r2SCAN gives FrBa<sub>2</sub>F<sub>5</sub> (I4/mmm, #139) a volume of 22.6 Å³/atom.

In the lab, unstrained BP (F-43m) shows a volume of 11.68 Å³/atom (diffraction). PET-OMAD-S+D3(BJ) (machine-learned potential) predicts that wurtzite BP (ε_[0001] = -1.6%, uniaxial) has a volume of 11.2 Å³/atom.

PBEsol predicts that TiCu3 (Pm-3m) has a volume of 12.8 Å³/atom.

r2SCAN+rVV10 gives Nb2ZnC (P63/mmc) (+2% biaxial strain in the (10-10) plane) a volume of 14.8 Å³/atom.

PBEsol predicts that LaSc<sub>3</sub>S<sub>4</sub> (Pm-3m, #221) has a volume of 19.4 Å³/atom.

MACE-MPA-0 (machine-learned potential) gives Zn2HfSnO6 (P21/c) a volume of 11.5 Å³/atom.

PBEsol gives PdAu<sub>4</sub>Sn (C2/m, #12) (+2.25% (010) biaxial strain) a volume of 17.5 Å³/atom.

PBEsol predicts that ordered Mg<sub>0.75</sub>Zn<sub>0.25</sub>Se (Amm2, #38) (+1% (010) biaxial strain) has a volume of 26.6 Å³/atom.

In experiments on BaCu2GeS4 (P31) at ambient pressure, the volume is 21.65 Å³/atom (diffraction). PET-OMat-S (machine-learned potential) gives BaCu<sub>2</sub>GeS<sub>4</sub> (P3<sub>1</sub>21, #152) (pressure: 2 GPa) a volume of 21.4 Å³/atom.

HSE06 gives ordered Si<sub>0.5</sub>Ge<sub>2.5</sub>Sb<sub>4</sub> (Cc, #9) a volume of 30.9 Å³/atom.

PET-OMat-S (machine-learned potential) predicts that TiPdCuIn (F-43m, #216) has a volume of 16.1 Å³/atom.

HSE06 gives In<sub>2</sub>SeI<sub>4</sub> (I4/mmm, #139) a volume of 42.5 Å³/atom.

Experiment gives unstrained MgAl2O4 (Fd-3m) a volume of 9.45 Å³/atom (diffraction). rigid-ion Morse (force field) gives MgAl<sub>2</sub>O<sub>4</sub> spinel (ε_[111] = -1.2%, uniaxial) a volume of 9.3 Å³/atom.

WC gives chalcopyrite MgSiN<sub>2</sub> (pressure: 5 GPa) a volume of 10.4 Å³/atom.

PET-MAD-S 1.6 (machine-learned potential) gives ordered Ga<sub>0.5</sub>Al<sub>0.5</sub>N (Pmmn, #59) (pressure: 4 GPa) a volume of 8.7 Å³/atom.

As measured, unstrained WO3 (P21/c) has a volume of 13.22 Å³/atom (diffraction). vdW-DF-C09 predicts that WO3 (P-421m) (-2.25% biaxial strain in the (100) plane) has a volume of 13.3 Å³/atom.